{"formula": "C2H6Br5SeTa", "sg": "Cmc2_1", "case": "(100) in-plane biaxial strain of -0.8%", "xc": "r2SCAN+D3(BJ)", "unit cell dimension a [Å]": 8.497, "b lattice parameter [Å]": 12.18, "cell length c [Å]": 11.36, "mass per unit volume [g/cm3]": 3.896, "avg. NN distance rNN [Å]": 1.698, "shortest H–neighbor distance in the first coordination shell [Å]": 1.085}
{"formula": "InGa7Se5S3", "sg": "P3m1", "case": "(0001) in-plane biaxial strain of -4.5%", "xc": "HSE06+D3", "unit cell dimension a [Å]": 3.561, "cell length c [Å]": 33.21, "mass per unit volume [g/cm3]": 4.981, "avg. NN distance rNN [Å]": 2.389, "shortest Ga–neighbor distance in the first coordination shell [Å]": 2.322, "longest center-to-vertex distance in the Ga coordination polyhedron [Å]": 2.611}
{"formula": "chalcopyrite ZnSiP2", "sg": "I-42d", "case": "(001) in-plane biaxial strain of +1.6%", "xc": "HSE06 hybrid DFT", "unit cell dimension a [Å]": 5.489, "cell length c [Å]": 10.31, "mass per unit volume [g/cm3]": 3.324, "avg. NN distance rNN [Å]": 2.297, "shortest P–neighbor distance in the first coordination shell [Å]": 2.262, "longest center-to-vertex distance in the P coordination polyhedron [Å]": 2.400, "observed": "unstrained ZnSiP2 (I-42d): a = 5.4, c = 10.44 Å, density 3.39 g/cm³ (X-ray)"}
{"formula": "Pb3Sn2HgS6", "sg": "C2/m", "xc": "DFT (PBEsol)", "unit cell dimension a [Å]": 17.69, "b lattice parameter [Å]": 4.131, "cell length c [Å]": 8.233, "mass per unit volume [g/cm3]": 7.148, "avg. NN distance rNN [Å]": 2.766, "conventional-cell β [degrees]": 104.8}
{"formula": "CO2", "sg": "Pbcn", "case": "at a pressure of 4 GPa", "xc": "HSE06+D3", "unit cell dimension a [Å]": 4.467, "b lattice parameter [Å]": 5.874, "cell length c [Å]": 5.465, "mass per unit volume [g/cm3]": 2.038, "avg. NN distance rNN [Å]": 1.160, "shortest C–neighbor distance in the first coordination shell [Å]": 1.160, "observed": "CO2 (cubic, Pa-3) at ambient pressure: density 1.56 g/cm³ (194 K)"}
{"formula": "In4Se5S3", "sg": "Cm", "case": "Cm ordering, 44% unlike pairs", "xc": "HSE06+D3", "unit cell dimension a [Å]": 22.38, "b lattice parameter [Å]": 3.839, "cell length c [Å]": 7.167, "mass per unit volume [g/cm3]": 5.243, "avg. NN distance rNN [Å]": 2.477, "conventional-cell β [degrees]": 102.2}
{"formula": "NaCl", "sg": "R3m", "case": "(11-20) in-plane biaxial strain of -3%", "xc": "r2SCAN meta-GGA", "unit cell dimension a [Å]": 4.360, "cell length c [Å]": 40.19, "mass per unit volume [g/cm3]": 1.699, "avg. NN distance rNN [Å]": 2.654, "shortest Cl–neighbor distance in the first coordination shell [Å]": 2.648, "longest center-to-vertex distance in the Cl coordination polyhedron [Å]": 2.686, "observed": "unstrained NaCl (Fm-3m): density 2.16 g/cm³ (300 K)"}
{"formula": "Na2Mn3Cl8", "sg": "R-3m", "case": "parallel spin alignment", "xc": "DFT (PBEsol)", "unit cell dimension a [Å]": 7.346, "cell length c [Å]": 19.48, "mass per unit volume [g/cm3]": 2.706, "avg. NN distance rNN [Å]": 2.551, "observed": "Na2Mn3Cl8 (R-3m): a = 7.456, c = 19.591 Å (powder, 300 K, X-ray and neutron diffraction)"}
{"formula": "BaSr2Ti3O9", "sg": "P4/mmm", "xc": "r2SCAN meta-GGA", "unit cell dimension a [Å]": 3.942, "cell length c [Å]": 11.82, "mass per unit volume [g/cm3]": 5.424, "avg. NN distance rNN [Å]": 2.124, "shortest Sr–neighbor distance in the first coordination shell [Å]": 2.751, "longest center-to-vertex distance in the Sr coordination polyhedron [Å]": 2.787}
{"formula": "Ga2In5As2Sb5", "sg": "R3m", "xc": "r2SCAN meta-GGA", "unit cell dimension a [Å]": 4.463, "cell length c [Å]": 76.64, "mass per unit volume [g/cm3]": 5.547, "avg. NN distance rNN [Å]": 2.677, "shortest Sb–neighbor distance in the first coordination shell [Å]": 2.654, "longest center-to-vertex distance in the Sb coordination polyhedron [Å]": 2.846}
{"formula": "Ba3InO", "sg": "Pm-3m", "xc": "r2SCAN meta-GGA", "unit cell dimension a [Å]": 5.501, "mass per unit volume [g/cm3]": 5.414, "avg. NN distance rNN [Å]": 2.978}
{"formula": "brookite TiO2", "xc": "r2SCAN meta-GGA", "unit cell dimension a [Å]": 5.150, "b lattice parameter [Å]": 9.195, "cell length c [Å]": 5.459, "mass per unit volume [g/cm3]": 4.104, "avg. NN distance rNN [Å]": 1.889, "observed": "a = 5.145, b = 9.184, c = 5.447 Å (diffraction, on the paper's own axes), density 4.12 g/cm³ (brookite, X-ray)"}